| Crystal | Symmetry | Case | Functional | Remark | Result | experiment |
|---|---|---|---|---|---|---|
| trigonal PbZnSSe | P3m1, no. 156 | under uniaxial strain of -0.75% in the [1-100] direction | PBE0@PBE | doubtful: the step to a band edge, which was taken from another method's bands, may not hold here | calculated direct gap E_g,dir 1.196 eV | - |
| rhombohedral Sc4InN5 | R-3m, no. 166 | +3.38% [0001]/[1-100] shear strain | PBEsol | - | calculated direct gap E_g,dir 1.287 eV | - |
| trigonal PbMgSeTe | P3m1, no. 156 | at 3 GPa | HSE06 | - | calculated direct gap E_g,dir 1.632 eV | - |
| tetragonal GeO2 (germanium dioxide) | P41212, no. 92 | at 6 GPa | r2SCAN+D3(BJ) | - | calculated direct gap E_g,dir 4.108 eV | GeO2 (rutile, P42/mnm) at ambient pressure: band gap = 4.68 eV (10 K, optical absorption) |
| tetragonal KLaTi2O6 | P4/mmm, no. 123 | relaxed from orthorhombic Amm2 | MS2 | - | calculated direct gap E_g,dir 2.486 eV | - |
| ilmenite-type manganese metagermanate | - | under uniaxial strain of -3.6% in the [0001] direction | HSE06 | - | calculated direct gap E_g,dir 3.498 eV; largest local magnetic moment (spin contribution) 4.561 μB | unstrained MnGeO3 (R-3): ordered moment = 4.6 μB (for Mn, 4.2 K, time-of-flight neutron powder diffraction) |
| orthorhombic Al4P2AsSb | Pmm2, no. 25 | (010) in-plane biaxial strain of -2% | HSE06 | - | calculated direct gap E_g,dir 0.999 eV | - |
| trigonal AlGa3N4 | P3m1, no. 156 | under uniaxial strain of -0.75% in the [11-20] direction | PBE | - | calculated direct gap E_g,dir 2.434 eV | AlGa3N4 (alloy, P63mc): band gap = 3.95 eV (film, 106 nm, 300 K, spectroscopic ellipsometry) |
| wurtzite zinc oxide | P63mc, no. 186 | - | HSE06@PBE | - | calculated direct gap E_g,dir 2.581 eV | band gap = 3.44 eV (0 K) |
| 8H-zinc sulfide | - | (10-10) in-plane biaxial strain of -1.5% | HSE03 | - | calculated direct gap E_g,dir 3.091 eV | unstrained ZnS (8H, P63mc): band gap = 3.83 eV |
| trigonal InGa3Te4 | P3m1, no. 156 | - | PBE+D3(BJ) | doubtful: the gap is so narrow that the bands may be crossed or inverted | calculated direct gap E_g,dir 0.342 eV | - |
| cubic Na2O (sodium oxide) | Pn-3m, no. 224 | at the lattice parameters of Ag2O | PBEsol | - | calculated direct gap E_g,dir 0.763 eV | - |
| trigonal ZrSSe | P3m1, no. 156 | - | rev-vdW-DF2 | - | calculated direct gap E_g,dir 1.194 eV | - |
| tetragonal SnGeSe4 | I-4, no. 82 | - | HSE06@PBE | - | calculated direct gap E_g,dir 2.186 eV | - |
| hexagonal AlN (aluminum nitride) | P63/mmc, no. 194 | at 3 GPa | GW (G₀W₀@PBE) | - | calculated direct gap E_g,dir 3.973 eV | AlN (F-43m): smallest direct gap = 5.93 eV (film, spectroscopic ellipsometry) |
| trigonal tellurium | P3121, no. 152 | - | GW (G₀W₀@PBE) | - | calculated direct gap E_g,dir 0.474 eV | band gap = 0.33 eV |
| orthorhombic Sn2HfTiO6 | Amm2, no. 38 | under uniaxial strain of -2.4% in the [001] direction | LAK | - | calculated direct gap E_g,dir 2.333 eV | - |
| monoclinic LiYO2 | - | uniaxial ε_[010] = -3.6%, ε_⊥ = 0 | r2SCAN | - | calculated direct gap E_g,dir 4.966 eV | - |
| monoclinic HfSi5N8 | Pm, no. 6 | at the lattice parameters of GeSi5N8 | HSE06@PBE | - | calculated direct gap E_g,dir 4.673 eV | - |
| rhombohedral Mg5Se2Te3 | R3m, no. 160 | - | HSE06 | - | calculated direct gap E_g,dir 2.575 eV | - |
| w-BN | P63mc | +3% uniaxial strain along [11-20], other dimensions held | PBE | - | calculated direct gap E_g,dir 7.842 eV | BN (hexagonal layered, P63/mmc): smallest direct gap = 6.36 eV (film, 300 K, photocurrent excitation spectroscopy) |
| trigonal Cd3MgZn2O6 | P31m, no. 157 | uniaxial ε_[11-20] = +1%, ε_⊥ = 0 | r2SCAN+D3(BJ)-ATM | - | calculated direct gap E_g,dir 0.762 eV | - |
| monoclinic Ga3AlAs3P | Pm, no. 6 | - | PBEsol | - | calculated direct gap E_g,dir 0.846 eV | - |
| orthorhombic HfZr3O8 | Amm2, no. 38 | (001) in-plane biaxial strain of +1.5% | HSE06@PBE | - | calculated direct gap E_g,dir 5.966 eV | - |
| rock-salt strontium telluride | Fm-3m, no. 225 | biaxially strained by +3% in the (001) plane, cell otherwise fixed | HSE06@PBE | - | calculated direct gap E_g,dir 3.294 eV | unstrained SrTe (Fm-3m): smallest direct gap = 3.6 eV (optical spectroscopy) |
| monoclinic InYTe3 | Cc, no. 9 | - | HSE06@PBE | - | calculated direct gap E_g,dir 1.289 eV | - |
| monoclinic Sn2GeSi3N8 | Pm, no. 6 | (001) in-plane biaxial strain of +3.6% | HSE06@PBE | - | calculated direct gap E_g,dir 3.195 eV | - |
| perovskite yttrium scandate | - | - | SCAN | - | calculated direct gap E_g,dir 5.034 eV | - |
| LiScO2 | P3m1 | on the lattice of LiAlO2 | LDA | - | calculated direct gap E_g,dir 3.669 eV | - |
| trigonal GaAlN2 | P3m1, no. 156 | - | GW (G₀W₀@PBE) | - | calculated direct gap E_g,dir 4.080 eV | - |
| WMoS4 | R3m | -1.5% uniaxial strain along [1-100] | PBE+D3(BJ) | - | calculated direct gap E_g,dir 1.630 eV | unstrained Mo0.5W0.5S2 (alloy, 2H, P63/mmc): smallest direct gap = 1.94 eV (80 K, reflectance spectroscopy) |
| 2H-silicon carbide | - | (10-10) in-plane biaxial strain of +2.4% | PBE0@PBE | - | calculated direct gap E_g,dir 5.623 eV | unstrained SiC (cubic, F-43m): smallest direct gap = 6.0 eV (300 K) |